Computed values

When Sn2GeSi [P-6m2] is calculated with PBEsol, the cell volume per atom is 27.7 Å³/atom.
When Nb2Ta5 [R-3m] is calculated with PET-OMat-S (machine-learned potential), the cell volume per atom is 18.3 Å³/atom.
When Nb4Ga3 [I4/mmm] is calculated with PBEsol, the cell volume per atom is 16.7 Å³/atom.
We ran PBEsol on W2CrMn [Fm-3m] and found that its cell volume per atom is 13.2 Å³/atom.
When Cd5Be3S7Te [Cm] (-3% uniaxial strain parallel to [010]) is calculated with HSE06, the cell volume per atom is 21.4 Å³/atom.
We ran PBEsol on Ti3InO [Cmcm] (pressure: 9 GPa) and found that its cell volume per atom is 13.8 Å³/atom.
We ran r2SCAN on Hf2CSe [P63/mmc] and found that its cell volume per atom is 15.8 Å³/atom.
We ran MACE-MPA-0 (machine-learned potential) on FeSn4 [P4/mcc] (+1.5% biaxial strain in the (001) plane) and found that its cell volume per atom is 23.8 Å³/atom.
When C3S2 [Cmce] is calculated with HSE06+D3, the cell volume per atom is 23.5 Å³/atom.
When MgIrRuFeC [Pmmm] is calculated with PBEsol (remark: not the ground state), the cell volume per atom is 12.3 Å³/atom.
When Pd2CuIn4 [C2/m] (pressure: 1 GPa) is calculated with PBEsol, the cell volume per atom is 19.2 Å³/atom.
When Pt3SiGe4 [Pm] is calculated with HSE06, the cell volume per atom is 17.6 Å³/atom.
We ran PET-OMAD-S+D3(BJ) (machine-learned potential) on Ga2SeS [P-6m2] and found that its cell volume per atom is 21.6 Å³/atom.
When Ba2TiSnO6 [Fm-3m] is calculated with MACE-MPA-0 (machine-learned potential), the cell volume per atom is 13.8 Å³/atom.
We ran LDA on MgZnO2 [I-42d] (-0.75% equibiaxial strain in (001)) and found that its cell volume per atom is 11.5 Å³/atom.
When ilmenite-type CuVO3 [R-3] (+4.5% uniaxial strain parallel to [0001]) is calculated with MACE-MPA-0 (machine-learned potential), the cell volume per atom is 10.8 Å³/atom.
When ilmenite ZnSnO3 (+0.5% uniaxial strain parallel to [0001]) is calculated with PBEsol, the cell volume per atom is 11.5 Å³/atom.
We ran r2SCAN on Ag3Pt3NiSn [Amm2] and found that its cell volume per atom is 16.0 Å³/atom.
We ran PET-OMat-S (machine-learned potential) on LaAuZnSb2 [P3m1] and found that its cell volume per atom is 28.5 Å³/atom.
Experimentally, TiS (R-3m) at ambient pressure has a volume of 14.86 Å³/atom (diffraction). When TiS [P-6m2] (pressure: 8 GPa) is calculated with LAK, the cell volume per atom is 14.5 Å³/atom.
We ran SevenNet-0 (machine-learned potential) on La2ScFeO6 [P-6m2] and found that its cell volume per atom is 18.4 Å³/atom.
We ran MACE-MPA-0 (machine-learned potential) on Ta3WAs4 [Cc] and found that its cell volume per atom is 17.2 Å³/atom.
When Sc3AlIn2F14 [Imm2] is calculated with PBEsol, the cell volume per atom is 13.5 Å³/atom.
When TiPdNiGa [F-43m] is calculated with vdW-DF3-opt1, the cell volume per atom is 13.6 Å³/atom.
When Ti5Ir4Al [P4/mmm] is calculated with r2SCAN-L, the cell volume per atom is 15.3 Å³/atom.
When NbIr2Co [P4/mmm] is calculated with SevenNet-0 (machine-learned potential), the cell volume per atom is 14.2 Å³/atom.
We ran r2SCAN on ZrTiZnGa [I-4m2] (-2.4% equibiaxial strain in (001)) and found that its cell volume per atom is 16.6 Å³/atom.
In experiments on C6H6 (P21/c) at ambient pressure, the volume is 8.58 Å³/atom (296 K, diffraction). We ran LDA on monoclinic benzene (C6H6) (pressure: 1 GPa) and found that its cell volume per atom is 7.8 Å³/atom.
When Y2ScAlO6 [R-3] (-0.8% uniaxial strain along [0001]) is calculated with PBEsol, the cell volume per atom is 11.2 Å³/atom.
We ran r2SCAN+D3(BJ) on LaScH2I4 [C2/m] and found that its cell volume per atom is 26.9 Å³/atom.
When C6H12N2O8 (P-1) at ambient pressure is measured, the volume is 8.99 Å³/atom (120 K, diffraction). When C6H12N2O8 [P-1] (pressure: 2 GPa) is calculated with r2SCAN+D3(BJ), the cell volume per atom is 7.8 Å³/atom.
We ran PBEsol on Mo2O3 [R-3c] (+1% uniaxial strain parallel to [11-20]) and found that its cell volume per atom is 10.4 Å³/atom.